Computed values

We ran r²SCAN on a lead-for-germanium substitution (Pb_Ge) (site 2 of 2) in La8SiGe5 (I-4) (1-in-10 replacement) and found that its lattice constant a is 9.439 Å, its lattice constant c is 9.429 Å, its mean distance from the doped site to its 8 nearest neighbours is 3.349 Å and its change in volume per atom is 1.467 %.

When beta-YF3-type ytterbium(III) fluoride is calculated with GGA-PBEsol (remark: doubtful), the lattice constant a is 6.070 Å, the lattice constant b is 6.759 Å and the lattice constant c is 4.622 Å. Experiment gives it a = 6.218, b = 6.785, c = 4.431 Å (diffraction, on the paper's own axes).

We ran r²SCAN on Sc4RuPd3 (P4/mmm) and found that its lattice constant a is 3.237 Å and its lattice constant c is 13.31 Å.

When a vanadium-for-cobalt substitution in Co3Si (P63/mmc) (1-in-18 replacement) is calculated with r²SCAN (remark: doubtful: a missing or small moment may come from starting with too little spin, or none), the lattice constant a is 4.923 Å and the lattice constant c is 3.928 Å.

We ran r²SCAN on Rb2CdGe (Cmcm) and found that its lattice constant a is 11.01 Å, its lattice constant b is 8.359 Å and its lattice constant c is 6.491 Å.

When Cr substituting for Nb in Nb3Al2C (P4132) (8.33% Cr) is calculated with r²SCAN, the lattice constant a is 7.065 Å, the mean distance from the doped site to its 2 nearest neighbours is 2.107 Å and the change in volume per atom is -1.269 %.

When Ca3Ag3As2Sb (P-62m) is calculated with r²SCAN, the lattice constant a is 7.314 Å, the lattice constant c is 4.361 Å, the density is 5.881 g/cm³, the mean distance to the nearest neighbour is 2.878 Å and the shortest distance between two atoms is 2.758 Å.

When La5SnGe2 (Fmmm) is calculated with r²SCAN, the lattice constant a is 11.85 Å, the lattice constant b is 11.85 Å and the lattice constant c is 14.27 Å.

When a fluorine-for-oxygen substitution (F_O) (next to 3 Bi) in MgBi4O8 (P-1) (1-in-16 replacement) is calculated with r²SCAN, the lattice constant a is 6.292 Å, the lattice constant b is 6.300 Å, the lattice constant c is 6.465 Å, the mean distance from the doped site to its 3 nearest neighbours is 2.448 Å and the change in volume per atom is 0.834 %.

We ran r²SCAN on a molybdenum-for-indium substitution (Mo_In) in rock-salt indium monoarsenide (Fm-3m) (1-in-16 replacement) and found that its lattice constant a is 5.678 Å, its mean distance from the doped site to its 6 nearest neighbours is 2.598 Å and its change in volume per atom is -0.312 %.

We ran GGA-PBEsol on Mn4FeNi15 (P4/mmm) and found that its lattice constant a is 3.504 Å and its lattice constant c is 17.50 Å.

When Nb substituting for Al in AlB2 (P-3m1) (1 in 18) is calculated with r²SCAN, the lattice constant a is 2.991 Å, the lattice constant c is 3.292 Å, the mean distance from the doped site to its 12 nearest neighbours is 2.434 Å and the change in volume per atom is 0.751 %.

We ran r²SCAN on In5Ga3As8 (Pm) and found that its lattice constant a is 7.296 Å, its lattice constant b is 4.197 Å and its lattice constant c is 13.92 Å.

When elemental manganese (P6/mmm) is calculated with GGA-PBEsol, the lattice constant a is 3.851 Å, the lattice constant c is 2.426 Å, the density is 8.786 g/cm³, the mean distance to the nearest neighbour is 2.291 Å and the mean distance from Mn to its 11 nearest neighbours is 2.457 Å. When Mn (α, A12, I-43m) is measured, the density is 7.43 g/cm³ (293 K).

We ran r²SCAN+rVV10 on WMo3S3Te5 (Pm) and found that its lattice constant a is 5.843 Å, its lattice constant b is 3.395 Å and its lattice constant c is 14.07 Å.

When Fe2SnBiO6 (R3) is calculated with r²SCAN (remark: not the ground state), the lattice constant a is 5.452 Å and the lattice constant c is 14.25 Å.

We ran r²SCAN on an aluminum-for-cadmium substitution (Al_Cd) in NaCuCdS2 (P3m1) (1-in-9 replacement) and found that its lattice constant a is 3.952 Å, its lattice constant c is 7.418 Å, its mean distance from the doped site to its 4 nearest neighbours is 2.277 Å and its change in volume per atom is 0.190 %.

When a germanium-for-indium substitution (Ge_In) in Cu3Au-type Pt3In (1-in-8 replacement) is calculated with r²SCAN, the lattice constant a is 4.004 Å, the mean distance from the doped site to its 12 nearest neighbours is 2.800 Å and the change in volume per atom is -0.788 %.

When a mercury-for-aluminum substitution (Hg_Al) (site 6 of 6) in Al8P7As (Amm2) (1-in-16 replacement) is calculated with r²SCAN, the lattice constant a is 3.891 Å, the lattice constant b is 7.776 Å, the lattice constant c is 22.30 Å, the mean distance from the doped site to its 4 nearest neighbours is 2.543 Å and the change in volume per atom is 1.185 %.

We ran GGA-PBEsol on MgNi2 (Fd-3m) and found that its lattice constant a is 6.729 Å.

We ran r²SCAN on a molybdenum-for-vanadium substitution (Mo_V) in MgVO3 (Cmcm) (1-in-6 replacement) and found that its lattice constant a is 5.265 Å, its lattice constant b is 10.16 Å, its lattice constant c is 5.241 Å, its mean distance from the doped site to its nearest neighbour is 1.721 Å and its change in volume per atom is 1.173 %.

We ran GGA-PBEsol on CsCeS2 (R-3m) and found that its lattice constant a is 4.180 Å and its lattice constant c is 23.81 Å. When it is measured, a = 4.262, c = 24.025 Å.

We ran r²SCAN on In substituting for Si (site 4 of 4) in Sn4Si4CGe7 (P1) (1 in 8) and found that its lattice constant a is 3.986 Å, its lattice constant b is 7.047 Å, its lattice constant c is 13.96 Å, its mean distance from the doped site to its nearest neighbour is 2.244 Å and its change in volume per atom is 1.769 %.

We ran r²SCAN on GaAlS2Se (Cm) and found that its lattice constant a is 12.43 Å, its lattice constant b is 3.753 Å and its lattice constant c is 5.477 Å.